rock-salt NaBr [Fm-3m] (+3% biaxial strain in the (111) plane) was studied in r2SCAN, where its volume equals 27 Å³/atom. Experimentally, unstrained NaBr (Fm-3m) has a volume of 26.65 Å³/atom (305 K, diffraction).

SnSi3 [P3m1] was studied in LAK, where its calculated band gap equals 0.5 eV.

Within PBEsol, AlCu2Pt [P-3m1] is found to have a density of 10.93 g/cm³, a mean distance to the nearest neighbour of 2.567 Å, a lattice constant a of 2.721 Å, a lattice constant c of 8.271 Å and a mean distance from the Pt site to its 12 nearest neighbours of 2.689 Å.

Within PET-OMat-S (machine-learned potential), MoWC [P3m1] is found to have a lowest optical phonon at the zone centre (negative if imaginary) of 158.4 cm⁻¹.

B32 GaLi (-1% biaxial strain in the (001) plane) was studied in PBE, where its lowest optical phonon at the zone centre (negative if imaginary) equals 165.1 cm⁻¹.

Within PBE, Re3Ga [Pm-3n] is found to have a volume of 15 Å³/atom.

2H-SiC was studied in PBEsol, where its calculated smallest direct gap equals 3.859 eV. In the lab, SiC (cubic, F-43m) shows a smallest direct gap of 6.0 eV (300 K).

RuSe2 [Pa-3] was studied in GW (G₀W₀@PBE) (remark: doubtful: the gap is so narrow that the bands may be crossed or inverted), where its calculated band gap equals 0.0 eV. When RuSe2 (Pa-3) is measured, the band gap is 0.9 eV.